Cs2AgF4 (I4/mmm), (100) surface, 11.1 Å film | HSE06 | electron work function 5.41 eV
NaAuSe2 (P2_1/c) | HSE06 | mean atomic volume 24.8 Å³/atom; vs expt.: volume 23.74 Å³/atom (diffraction)
SrCu12 (C2/m), neutral Vac(Cu) (14-fold site), 26-atom supercell, Cu-rich conditions | GGA-PBEsol | E_form 0.92 eV
Co7Al (Fm-3m), Ir(Co) (next to 12 Co), 1 out of 28 | PET-OMat-S (machine-learned potential) | substitution energy -0.12 eV